First-principles data

Compound & Space group & Case & Theory & Remark & Result & experiment \\
\hline
HfSnSi2O8 & I-4m2 & Al substituting for Si (site 2 of 2), 1 in 6 & PBEsol & - & lattice constant a 6.562 Å; lattice constant c 6.057 Å; mean distance from the doped site to its 4 nearest neighbours 1.733 Å; change in volume per atom 1.353 % & - \\
TiMoN2 & P-3m1 & (10-10) surface, 7.4 Å film & PBE & - & work function 4.23 eV & - \\
NaFeO2 & R-3m & (11-20) surface, 8.6 Å film & LDA & - & mean distance to the nearest neighbour 1.954 Å; distance between the film's outermost nuclei 7.691 Å; shortest distance between two atoms 1.819 Å & - \\
Li3TaO4 & Pmn21 & - & HSE06@PBE & - & theoretical widest gap near the Fermi level 6.980 eV; theoretical gap between filled and empty levels 6.980 eV & Li3TaO4 (alloy, Fm-3m): band gap 4.65 eV \\
Nb2O5 & Pmmn & (010) surface, 12.9 Å film & PBE & - & electron affinity 4.42 eV & Nb2O5 (phase not stated): electron affinity 4.25 eV \\
Al3Ag & Pm-3m & neutral Ag-on-Al antisite, 32-atom cell, Al-rich & PBE & - & formation energy -0.46 eV & - \\
MgZn2O3 & Pmm2 & N substituting for O (site 4 of 4), 1 in 24 & revPBE+D3(BJ) & - & net spin moment of the cell 1 μB; largest spin moment on one atom 0.645 μB & - \\
SnSiO4 & Cmmm & (010) surface, 12.9 Å film & rigid-ion Morse (force field) & - & surface energy 1.94 J/m² & - \\
vacancy-ordered double perovskite Rb$_{2}$SnCl$_{6}$ & Fm-3m & gallium substitutional on tin, 1 in every 4 substituted & r²SCAN & - & net spin moment of the cell 1 μB; largest spin moment on one atom 0.106 μB & - \\
PbCdSSe & R3m & - & PBE & - & hole mass (harmonic mean over directions) 0.309 m_e & - \\
MoO$_{2}$ & Fd-3m & (001) slab, 6.1 Å thick & r²SCAN+rVV10 & - & work function 5.10 eV & MoO2 (P21/c): work function 5.9 eV (photoemission spectroscopy) \\
ferroelectric orthorhombic HfO$_{2}$ & - & (100) slab, 10.5 Å thick & HSE06@PBE & - & theoretical band gap 5.91 eV & bulk HfO2 (amorphous): band gap 5.7 eV (electron energy loss spectroscopy) \\
Ti$_{2}$HfCN$_{2}$ & I4/mmm & neutral titanium-on-hafnium antisite defect, 30 atoms/cell & PBE & - & density of states within about 0.4 eV of the Fermi level 0.344 states/eV per atom & - \\
Mo₂ReS₅Se & Cm & freestanding sheet, 1 layer & LDA & - & cleavage energy 0.41 J/m² & - \\
Co$_{2}$MnWP$_{2}$ & Pmn2$_{1}$ & - & r²SCAN & - & magnetic moment 0.75 μB per atom & - \\
K2O & P-3 & (0001) surface, 13.6 Å film & PBE & - & mean distance to the nearest neighbour 2.630 Å; distance between the film's outermost nuclei 15.49 Å; shortest distance between two atoms 2.627 Å & - \\
In3GaSe3S & P3m1 & Cd substituting for Ga, under -1.6% of biaxial strain in the (0001) plane (on the ordered crystal's own axes), 1 in 4 & PBE+D3(BJ) & doubtful: the moment doesn't fit the electron count, so bands are partly filled on this k-mesh & net spin moment of the cell 0.556 μB; largest spin moment on one atom 0.033 μB & - \\
Pt$_{3}$CuAl$_{4}$ & R3 & - & r²SCAN & - & lattice constant a 6.853 Å; lattice constant c 8.415 Å & - \\
Ni$_{4}$GeSi$_{3}$ & Amm2 & - & r²SCAN & - & density of states within about 0.4 eV of the Fermi level 0.289 states/eV per atom & - \\
InTe & - & tin substitutional on indium in a sheet, 1 in every 18 substituted & HSE06 & - & electron affinity 3.89 eV & - \\
HfSnPtSe6 & P3m1 & neutral Hf vacancy, 36-atom cell & r²SCAN & doubtful: the moment doesn't fit the electron count, so bands are partly filled on this k-mesh & net spin moment of the cell 0.656 μB; largest spin moment on one atom 0.082 μB & - \\
chalcopyrite ZnSiP2 & I-42d & (110) surface, 17.2 Å film & HSE06@PBE & - & electron affinity 4.40 eV & - \\
CsMnCl$_{3}$ & R3m & neutral chlorine vacancy (site 1 of 3), 30 atoms/cell & PBEsol & - & mean outward shift of the defect site's first shell of neighbours 0.276 Å; largest shift of a host atom 0.333 Å & - \\
delafossite CuGaO$_{2}$ & - & (11-20) slab, 5.9 Å thick & B3LYP+D3(BJ) & - & theoretical smallest direct gap 2.487 eV & bulk CuGaO2 (Pna21): band gap 1.47 eV (powder, diffuse reflectance absorption edge) \\